Calculated properties

At the MACE-MPA-0 (machine-learned potential) level, tetragonal EuSrTi2O6 (space group I-42m, no. 121) (at 4 GPa) shows an average volume per atom of 12 A^3/atom.

According to HSE06, orthorhombic FeSn2 (space group Fddd, no. 70) has an average volume per atom of 20 A^3/atom. Experimentally, FeSn2 (I4/mcm) has a volume of 18.92 Å³/atom (295 K, diffraction).

According to PBEsol, trigonal In2Al2NP3 (space group P3m1, no. 156) has an average volume per atom of 20 A^3/atom.

According to HISS, orthorhombic Ba3BiAs4 (space group Immm, no. 71) (+0.75% uniaxial strain along [001]) has an average volume per atom of 34 A^3/atom.

According to PBEsol, Ba2AuN (space group R3m) has an average volume per atom of 27 A^3/atom.

According to MS-B86bl, tetragonal MgAu2CoC (space group P4/mmm, no. 123) has an average volume per atom of 14 A^3/atom.

According to LDA, rhombohedral BSe (space group R3m, no. 160) has an average volume per atom of 16 A^3/atom.

According to r²SCAN, tetragonal Pt4FeZn3 (space group I4/mmm, no. 139) has an average volume per atom of 14 A^3/atom.

At the r²SCAN level, tetragonal Hf2TiRu (space group P4/mmm, no. 123) shows an average volume per atom of 18 A^3/atom.

At the r²SCAN level, monoclinic ordered CdAl1.5Ga0.5Se4 (space group C2, no. 5) shows an average volume per atom of 26 A^3/atom.

According to SevenNet-l3i5 (machine-learned potential), MoO2 (space group Pa-3) has an average volume per atom of 11 A^3/atom. Measurements on MoO2 (P21/c) find a volume of 10.83 Å³/atom (diffraction).

According to r²SCAN, rhombohedral CrTi2HfN4 (space group R3m, no. 160) (at 2 GPa) has an average volume per atom of 10 A^3/atom.